DFT results

At the DFT (PBEsol) level, CsNa<sub>2</sub>NbSe<sub>4</sub> [I-42m] shows an average volume per atom of 32.3 Å3/atom.

At the MACE-MPA-0 (machine-learned potential) level, Sc<sub>6</sub>RuSe<sub>2</sub> [P-62m] shows an average volume per atom of 20.1 Å3/atom.

At the PET-OMAD-S (machine-learned potential) level, MgSnS<sub>2</sub> [P4/nmm] (remark: doubtful: it relaxed to a cell whose proportions differ from the given one's by over 8%) shows an average volume per atom of 21.0 Å3/atom.

At the DFT (r2SCAN) level, Y<sub>2</sub>BiO<sub>2</sub> [I4/mmm] (+1.2% axial strain in the [100] direction) shows an average volume per atom of 20.2 Å3/atom.

According to PBEsol+D3(BJ), CSe [Pnma] (remark: doubtful: it relaxed to a cell whose proportions differ from the given one's by over 8%) has an average volume per atom of 20.2 Å3/atom.

According to MACE-MPA-0 (machine-learned potential), Pd<sub>6</sub>BiAs [R-3m] (-0.75% axial strain in the [0001] direction) has an average volume per atom of 16.8 Å3/atom.

At the PET-MAD-S 1.6 (machine-learned potential) level, PdGeS [Pca2<sub>1</sub>] (-0.75% equibiaxial strain in (010)) shows an average volume per atom of 17.2 Å3/atom.

At the OFR2 level, MoIrSi [P-62m] shows an average volume per atom of 14.1 Å3/atom.

At the hybrid DFT (HSE06) level, Ca<sub>4</sub>H<sub>6</sub>BrCl [C2/m] (+1.5% axial strain in the [010] direction) shows an average volume per atom of 14.8 Å3/atom.

At the PET-OMat-S (machine-learned potential) level, Cd<sub>2</sub>NiC<sub>10</sub>N<sub>4</sub>O<sub>8</sub>H<sub>14</sub>Cl<sub>4</sub> [P-1] shows an average volume per atom of 12.9 Å3/atom.

According to DFT (PBEsol), CrPt4NiP [P4/mmm] has an average volume per atom of 14.1 Å3/atom.

According to DFT (PBEsol), MnMo<sub>3</sub>Ga<sub>4</sub> [P4/mmm] (remark: not the ground state) has an average volume per atom of 14.5 Å3/atom.

At the rev-vdW-DF2 level, ScGeSbS<sub>4</sub> [R3m] shows an average volume per atom of 22.2 Å3/atom.

According to PET-MAD-S 1.6 (machine-learned potential), PtN2 [Pa-3] (-1.5% biaxial strain in the (111) plane) has an average volume per atom of 9.2 Å3/atom.

According to MS0, B<sub>2</sub>Al<sub>3</sub>N<sub>3</sub>P<sub>2</sub> [R3m] has an average volume per atom of 11.4 Å3/atom.

At the DFT (PBEsol) level, RbCuWO<sub>4</sub> [I-4] (-3% equibiaxial strain in (001)) shows an average volume per atom of 18.0 Å3/atom.

At the DFT (r2SCAN) level, Sn9Si7 [P3m1] (at 6 GPa) shows an average volume per atom of 25.7 Å3/atom.

According to vdW-DF2, Ca<sub>2</sub>HfTiO<sub>6</sub> [I4/m] (+2.4% axial strain in the [100] direction) has an average volume per atom of 12.9 Å3/atom.

At the hybrid DFT (HSE06) level, lanthanum yttrium oxide (LaYO<sub>3</sub>) [Pm-3m] shows an average volume per atom of 15.7 Å3/atom.

At the DFT (r2SCAN) level, Ti<sub>4</sub>CoCu [P4/mmm] (+1% equibiaxial strain in (110)) shows an average volume per atom of 15.0 Å3/atom.

At the MACE-MPA-0 (machine-learned potential) level, Zr<sub>2</sub>AgAuCd<sub>4</sub> [Amm2] shows an average volume per atom of 20.9 Å3/atom.

At the r²SCAN+D4 level, Ag<sub>2</sub>S<sub>3</sub> [R-3m] (at p = 5 GPa) shows an average volume per atom of 16.8 Å3/atom.

At the rVV10 level, carbon ditelluride (CTe<sub>2</sub>) [Pnma] shows an average volume per atom of 33.6 Å3/atom.

As measured, FeSi2 (P4/mmm) has a volume of 12.88 Å³/atom (diffraction). At the MACE-MPA-0 (machine-learned potential) level, iron disilicide (FeSi<sub>2</sub>) [P6/mmm] shows an average volume per atom of 13.1 Å3/atom.